{"compound": "VMgO3", "space_group": "Cmcm, No. 63", "system": "under biaxial strain of -0.8% in the (100) plane", "method": "LDA", "total magnetic moment per atom [Bohr magnetons per atom]": 0.20}
{"compound": "CoDySi3", "space_group": "I4mm, No. 107", "method": "PBEsol", "total magnetic moment per atom [Bohr magnetons per atom]": 0.92}
{"compound": "FeCo3Pd2", "space_group": "P2/m", "system": "on the lattice of FeCo3Ni2", "method": "PBEsol", "total magnetic moment per atom [Bohr magnetons per atom]": 1.31}
{"compound": "Mn2SrAs2", "space_group": "I4/mmm, No. 139", "system": "under 0.5 GPa pressure", "method": "MS-PBEl", "total magnetic moment per atom [Bohr magnetons per atom]": 0.00}
{"compound": "Mn2CoSn", "space_group": "F-43m", "method": "HSE06", "remark": "doubtful: the run may have ended in a false, metastable or unconverged electronic or spin state", "total magnetic moment per atom [Bohr magnetons per atom]": 2.26, "experimental value": "saturation moment per atom 0.745 μB (polycrystal, 5 K, SQUID)"}
{"compound": "MnSr2O2Cl2", "space_group": "I4/mmm, No. 139", "system": "under uniaxial strain of +1.6% in the [001] direction, other dimensions fixed", "method": "PBEsol", "total magnetic moment per atom [Bohr magnetons per atom]": 0.60}
{"compound": "CrAu2O2", "space_group": "P-3m1, No. 164", "system": "under biaxial strain of +1% in the (0001) plane", "method": "PBEsol", "remark": "doubtful: the k-mesh, or the interpolation on it, may be too coarse", "total magnetic moment per atom [Bohr magnetons per atom]": 0.54}
{"compound": "Ag3Ni2", "space_group": "R-3m, No. 166", "method": "r2SCAN", "total magnetic moment per atom [Bohr magnetons per atom]": 0.18}
{"compound": "CoSrO2", "space_group": "P3_121, No. 152", "method": "r²SCAN+rVV10", "total magnetic moment per atom [Bohr magnetons per atom]": 0.75}
{"compound": "Ga2Ni3Mn", "space_group": "P-3m1, No. 164", "system": "under biaxial strain of +0.75% in the (0001) plane", "method": "HSE06", "total magnetic moment per atom [Bohr magnetons per atom]": 1.00}
{"compound": "iron monoaluminide", "space_group": "Imma, No. 74", "system": "under 2 GPa pressure", "method": "PBEsol", "total magnetic moment per atom [Bohr magnetons per atom]": 0.79}
{"compound": "Co3Ni", "space_group": "Pm-3m, No. 221", "system": "same cell size and shape as MoCo3", "method": "r²SCAN+SOC", "total magnetic moment per atom [Bohr magnetons per atom]": 1.58}
{"compound": "YbCo2", "space_group": "Fd-3m", "system": "+3% biaxial strain in the (001) plane", "method": "HSE06", "total magnetic moment per atom [Bohr magnetons per atom]": 1.16}
{"compound": "TiSTe", "space_group": "P-6m2, No. 187", "system": "same cell size and shape as MoSTe", "method": "rVV10", "remark": "doubtful", "total magnetic moment per atom [Bohr magnetons per atom]": 0.04}
{"compound": "CaHgNi4", "space_group": "F-43m", "method": "HSE06", "remark": "doubtful: the run may have ended in a false, metastable or unconverged electronic or spin state", "total magnetic moment per atom [Bohr magnetons per atom]": 0.34}
{"compound": "UNI", "space_group": "P4/nmm, No. 129", "method": "rVV10", "total magnetic moment per atom [Bohr magnetons per atom]": 0.67}
{"compound": "V2GaInAs4", "space_group": "Amm2, No. 38", "method": "HSE06", "total magnetic moment per atom [Bohr magnetons per atom]": 0.50}
{"compound": "VSn2S2Se4", "space_group": "P3m1", "method": "r²SCAN+rVV10", "total magnetic moment per atom [Bohr magnetons per atom]": 0.11}
{"compound": "RhSrCl6", "space_group": "R-3m, No. 166", "method": "PBEsol", "total magnetic moment per atom [Bohr magnetons per atom]": 0.12}
{"compound": "MgLaMn2Al", "space_group": "I-4m2", "method": "r2SCAN", "remark": "doubtful: it relaxed to a cell whose proportions differ from the given one's by over 8%", "total magnetic moment per atom [Bohr magnetons per atom]": 1.43}
{"compound": "MoVS3Se", "space_group": "P3m1", "method": "rVV10", "total magnetic moment per atom [Bohr magnetons per atom]": 0.14}
{"compound": "Fe8Pd", "space_group": "I4/mmm, No. 139", "method": "r2SCAN", "total magnetic moment per atom [Bohr magnetons per atom]": 2.48}
{"compound": "KCoO2", "space_group": "P4/nmm", "system": "+1% biaxial strain in the (001) plane", "method": "HSE06", "remark": "not the ground state", "total magnetic moment per atom [Bohr magnetons per atom]": 1.00}
{"compound": "rhombohedral bismuth ferrite", "system": "under biaxial strain of +1% in the (10-10) plane", "method": "PBEsol", "total magnetic moment per atom [Bohr magnetons per atom]": 0.00, "experimental value": "BiFeO3 (perovskite): saturation moment per atom 0.01 μB (in a saturating field, 5 K, weak ferromagnetism of canted antiferromagnet, epitaxial film, SQUID magnetometry)"}
{"compound": "GaInMn6C2", "space_group": "Fm-3m, No. 225", "method": "HISS", "total magnetic moment per atom [Bohr magnetons per atom]": 2.40}
{"compound": "Pt2FeMg", "space_group": "P4/mmm, No. 123", "system": "under biaxial strain of -0.5% in the (001) plane", "method": "rVV10", "total magnetic moment per atom [Bohr magnetons per atom]": 0.86}
{"compound": "MoCs2F5", "space_group": "P4/mmm, No. 123", "system": "+1.5% biaxial strain parallel to (001), zero out-of-plane strain", "method": "r²SCAN+SOC", "remark": "not the ground state", "total magnetic moment per atom [Bohr magnetons per atom]": 0.37}
{"compound": "ZnRuBa2O6", "space_group": "Fm-3m, No. 225", "system": "under uniaxial strain of +2% in the [111] direction, other dimensions fixed", "method": "LDA", "remark": "not the ground state", "total magnetic moment per atom [Bohr magnetons per atom]": 0.19}
{"compound": "Ir3CoLa4Ge4", "space_group": "I-42m, No. 121", "method": "HSE06", "total magnetic moment per atom [Bohr magnetons per atom]": 0.11}
{"compound": "PbCuCs2F6", "space_group": "Fm-3m, No. 225", "system": "same cell size and shape as Cs2AgPbF6", "method": "AM05+U+SOC", "total magnetic moment per atom [Bohr magnetons per atom]": 0.10}
{"compound": "MoNaCsCl6", "space_group": "P312, No. 149", "method": "MVS", "total magnetic moment per atom [Bohr magnetons per atom]": 0.22}
{"compound": "GaNi2Mn", "space_group": "Fm-3m, No. 225", "method": "WC", "total magnetic moment per atom [Bohr magnetons per atom]": 0.99, "experimental value": "saturation moment per atom 1.05 μB"}